Computed values

Calculations on ordered Be₂ZnSe₂.₅Te₀.₅ in P3m1 with DFT-LDA yield a calculated E_g of 1.72 eV.

Calculations on ZrAgGa in P6₃/mmc with optB88-vdW yield a calculated E_g of 0.00 eV.

Calculations on RuNi3Co2 in P3m1 with PBEsol+DMFT yield a calculated E_g of 0.00 eV.

With DD-r2SCANH, we obtain for CBrN in Pmmn a calculated E_g of 8.68 eV.

Calculations on Ge3SeTe2 in Pmmn with GLLB-SC yield a calculated E_g of 0.72 eV.

With HSE06 hybrid DFT, we obtain for Rh2Au in P-3m1 a calculated E_g of 0.00 eV.

With DD-r2SCANH, we obtain for Ca₂Al₂Se₃Te₂ in P3̄m1 a calculated E_g of 2.99 eV.

Calculations on W2Pt2Se5Te3 in P3m1 with HSE12s yield a calculated E_g of 0.00 eV.

With HSE06 hybrid DFT, we obtain for OsSbP in Pmn2₁ a calculated E_g of 0.91 eV.

With r2SCAN meta-GGA, we obtain for Ni3Sn in P63/mmc (at 2 GPa) a calculated E_g of 0.00 eV. When Ni3Sn (P63/mmc) at ambient pressure is measured, the band gap is 0 eV (metallic, no gap).

Calculations on SbTeBr in P3m1 with r2SCAN+D3(BJ) yield a calculated E_g of 1.00 eV.

With HSE06 hybrid DFT, we obtain for NiPtTe₁₀ in C2/m (+2% (001) biaxial strain, out-of-plane dimension fixed) a calculated E_g of 0.00 eV.

With M06-SX, we obtain for Hg₄Zn₂SeTe₅ in Cm a calculated E_g of 0.48 eV.

With AM05, we obtain for TiPtPb in F4̄3m (constrained to the HfPtPb lattice) a calculated E_g of 0.67 eV.

With r2SCAN meta-GGA, we obtain for In₂AuSb in Amm2 a calculated E_g of 0.00 eV.

With HSE06 hybrid DFT, we obtain for AlNbF₈ in Amm2 a calculated E_g of 6.36 eV.

Calculations on Pt₂Zn in Fd3̄m with r2SCAN+SOC yield a calculated E_g of 0.00 eV.

With TASK, we obtain for C₁₀H₁₀Cl₂CdN₆O₂ in P1̄ ((001) in-plane biaxial strain of +2.4%) a calculated E_g of 3.18 eV.

With DFT-LDA, we obtain for Mo2NbSnS8 in Amm2 (-0.8% uniaxial strain along [001]) a calculated E_g of 0.00 eV.

Calculations on Ta₂Ti₃Si₄ in P2₁/c with r2SCAN meta-GGA yield a calculated E_g of 0.00 eV.

With mBEEF, we obtain for ordered ScAs₀.₅Sb₀.₅ in R3̄m ((101̄0) in-plane biaxial strain of +1.5%) a calculated E_g of 0.00 eV.

With DFT (PBEsol), we obtain for Pb₅GeSe₃S₃ in P4/mmm (remark: doubtful: the gap is so narrow that the bands may be crossed or inverted) a calculated E_g of 0.05 eV.

With rMS-RPBEl, we obtain for Y₆In₃O₂ in I4/mmm a calculated E_g of 0.00 eV.

Calculations on TiAlMo₅ in Fmm2 (under an applied pressure of 1.5 GPa) with HSE12 yield a calculated E_g of 0.00 eV.